DFT results

compound & space group & system & experiment & functional & atomic volume [Å^3/atom] \\
\hline
chalcopyrite BeCN2 & - & - & - & r2SCAN & 6.1 \\
NH4SbS2 & C2/c & - & - & r2SCAN+rVV10 & 15.3 \\
H2 Mo1 Nb2 Sn1 & P42/mmc & - & - & r2SCAN & 12.9 \\
Au1 Cs1 Rb1 & Cmcm & - & - & r2SCAN & 54.3 \\
Ba1 Ga1 H1 Si1 & P3m1 & - & volume 21.11 Å³/atom (diffraction) & r2SCAN & 20.8 \\
H1 Na3 S1 & Cmcm & - & - & rev-vdW-DF2 & 19.3 \\
O3-sodium chromite & - & - & - & r2SCAN+U & 10.2 \\
Al1 Co1 Cu2 O4 & P-3m1 & - & - & r2SCAN & 9.8 \\
Cs2IrReO8 & I-42m & - & - & r2SCAN & 22.0 \\
LuCuTe2 & R3m & - & - & r2SCAN+rVV10 & 27.5 \\
silver tetrachloroaurate & C2/c & - & volume 24.88 Å³/atom (diffraction) & r2SCAN+rVV10 & 24.0 \\
As1 S3 Tl1 & P21/c & - & - & r2SCAN & 27.1 \\
Na20 P3 Sr6 & P-3 & - & - & r2SCAN & 39.7 \\
B4 Gd1 Nd3 O12 & P1 & - & - & r2SCAN & 12.1 \\
Na2MgP & P4/nmm & - & - & r2SCAN+rVV10 & 25.0 \\
potassium iodate & I23 & - & KIO3 (P1): volume 17.78 Å³/atom (diffraction) & r2SCAN & 17.8 \\
B2 C3 La1 Th2 & Pm & nonmagnetic calculation & - & r2SCAN+rVV10 & 16.8 \\
Tc2 U1 & R-3m & - & - & r2SCAN & 17.8 \\
F1 H3 O1 & Cc & - & F1 H3 O1 (Pnma): volume 8.03 Å³/atom (diffraction) & r2SCAN+rVV10 & 8.8 \\
YSc2Se3Cl3 & Pmmn & - & - & r2SCAN+rVV10 & 26.1 \\
Ho3 O6 Sc1 & R-3 & - & - & r2SCAN & 13.8 \\
RbClO4 & Pnma & - & volume 16.82 Å³/atom (diffraction) & r2SCAN & 16.2 \\
hexagonal cesium cadmium bromide & - & - & CsCdBr3 (P63mc): volume 34.87 Å³/atom (293 K, diffraction) & r2SCAN+rVV10 & 33.6 \\
Bi1 Pb1 Se2 & R-3m & - & - & r2SCAN & 28.7 \\
Be3 Cu1 & I4/mmm & - & - & r2SCAN & 8.8 \\
Bi2 O3 Y1 & P-3m1 & - & - & r2SCAN+rVV10 & 19.3 \\
RbSrAu4 & P6/mmm & - & - & r2SCAN & 28.0 \\
Cs2 Ni1 Se4 & C2/m & - & - & r2SCAN+rVV10 & 31.9 \\
K2Mg2H3F3 & R-3m & - & - & r2SCAN+rVV10 & 12.5 \\
Al3 Tc2 Th1 & P6/mmm & - & - & PBE & 18.1 \\
H8 Mg3 Os1 & C2 & - & - & r2SCAN & 9.1 \\
Na2Pb2O3 & C2/c & - & - & r2SCAN & 19.6 \\